Calculated properties

compound	symmetry	system	method	remark	result	experiment
(101) Cu2TlSe2 surface	I4/mmm, no. 139	3.7 Å thick film	DFT (r2SCAN)	doubtful	density of states within about 0.2 eV of the Fermi energy 0.201 states/eV per atom	-
AlIn	P4/mmm, no. 123	lead-on-indium substitution (PbIn), sublattice concentration 1/16	r2SCAN+rVV10	doubtful	density of states within about 0.4 eV of the Fermi energy 0.387 states/eV per atom	-
(11-20) BeZn2S2Se surface	P3m1, no. 156	5.6 Å thick film	HSE06@PBE	-	calculated band-gap energy 3.22 eV	-
NbMo2WSe8	Pmm2, no. 25	-	DFT-LDA	-	formation energy per atom -0.70 eV per atom	-
hexagonal diamond Si	P63/mmc	(10-10) surface, 6.6 Å film, hydrogen-capped	DFT (PBEsol)	-	film thickness t between the outermost non-hydrogen atom centers 4.367 Å; d_min (non-H atoms only) 2.343 Å	-
LiTiO2	P4/mmm, no. 123	fluorine-on-oxygen substitution (FO) (next to 4 Li and 2 Ti), sublattice concentration 1/16	DFT (PBE)	-	energy of substitution 0.38 eV	-
HfScW2VMo	Cm, no. 8	-	optB88-vdW	-	density of states within about 0.4 eV of the Fermi energy 1.171 states/eV per atom; ΔE_mix vs. Imm2 HfScW2Mo2 and Imm2 HfScW2V2 -18.43 meV atom⁻¹	-
(010) TiVWN3 surface	Amm2, no. 38	5.7 Å thick film	DFT (PBE)	-	specific surface energy 2.74 J/m2	-
VOCl	Pmmn, no. 59	-	r2SCAN+rVV10	-	calculated band-gap energy 0.15 eV	band gap = 2.0 eV (orthorhombic layered oxyhalide (FeOCl type), optical absorption)
Co4MnW3P4	Pm, no. 6	-	DFT (PBE)	-	density of states within about 0.4 eV of the Fermi energy 0.710 states/eV per atom; near-EF spin polarization -1.82 %; highest spin magnetic moment among all atomic sites 2.961 Bohr magnetons; ΔE_mix vs. Pnma CoWP and Pnma CoMnP 20.27 meV atom⁻¹	-
Sb3InGa2Se6Te3	-	2D sheet	DFT (PBEsol)	-	calculated band-gap energy 0.24 eV	-
(010) InGa3As4 surface	Cm, no. 8	10.4 Å thick film	PET-MAD-S 1.6 (machine-learned potential)	-	specific surface energy 0.54 J/m2	-
Fe2CoPt2MnNi2	C2/m	-	DFT (PBE)	doubtful	magnetic moment 1.58 Bohr magnetons per atom	-
Ga4SbP3	P-43m, no. 215	-	DFT (PBEsol)	-	Hill shear modulus 45.20 GPa; Young's modulus (Voigt–Reuss–Hill average) 112.5 GPa; ΔE_mix vs. F-43m GaSb and F-43m GaP 60.42 meV atom⁻¹; polycrystalline Poisson's ratio ν (Hill average) 0.245; hardness (Vickers, empirical estimate) 6.825 GPa; polycrystalline longitudinal elastic wave velocity vl 5.362 km s⁻¹	-
rutile GeO2	P42/mnm	(101) surface, 7.2 Å film	HSE06@PBE	-	electron affinity (EA) 5.97 eV	-
LiSi2N3	Cmc21, no. 36	-	DFT-LDA	-	mean atomic volume 9.5 Å3/atom	-